Computed values

With M06-SX, we obtain for silicon phosphide (R3m) (+3% uniaxial strain along [1-100]) a calculated band gap of 0.47 eV. Measurements on unstrained SiP (Cmc21) find a band gap of 1.71 eV.
With DD-r2SCANH, we obtain for ordered Mg0.5Hg0.5Se (I-42d) (+2% uniaxial strain along [001], other dimensions held) a calculated band gap of 1.94 eV.
With LDA, we obtain for Ba2Ag2S2Se (C2/m) (+3% biaxial strain in the (001) plane, other dimensions held) a calculated band gap of 0.92 eV.
With r2SCAN+D4, we obtain for Mg2Cd2Zn2SO5 (C2) a calculated band gap of 1.04 eV.
Calculations on Cs2RbNi3H9 (R-3m) with PBEsol yield a calculated band gap of 0.00 eV.
With HSE06, we obtain for CsRbHOCl (P1) a calculated band gap of 4.66 eV.
With TASK, we obtain for MgScNO (P4/mmm) (+1.2% uniaxial strain along [001]) a calculated band gap of 1.65 eV.
Calculations on Sn3PbO6 (R3) with HSE06 yield a calculated band gap of 2.31 eV.
Calculations on Ge2SSeTe2 (C2) with PBEsol yield a calculated band gap of 0.18 eV.
With HSE06, we obtain for β-krypton difluoride (P42/mnm) (at 1 GPa) a calculated band gap of 4.66 eV.
Calculations on Ni2Cu3 (P-3m1) with r2SCAN+rVV10 yield a calculated band gap of 0.00 eV.
With HSE06, we obtain for TiMoCu (P4/nmm) (-0.75% biaxial strain in the (100) plane) a calculated band gap of 0.00 eV.
With PBEsol, we obtain for ordered Ga0.5Al0.5As (Pmm2) (on the lattice of GaAlP2) a calculated band gap of 1.04 eV.
Calculations on SrCaZr2O6 (Pmc21) with r2SCAN+rVV10 yield a calculated band gap of 4.45 eV.
With B3PW91, we obtain for YHBr2 (P63/mmc) a calculated band gap of 4.97 eV.
With HSE06, we obtain for RbSnS2F (P21/m) a calculated band gap of 3.01 eV.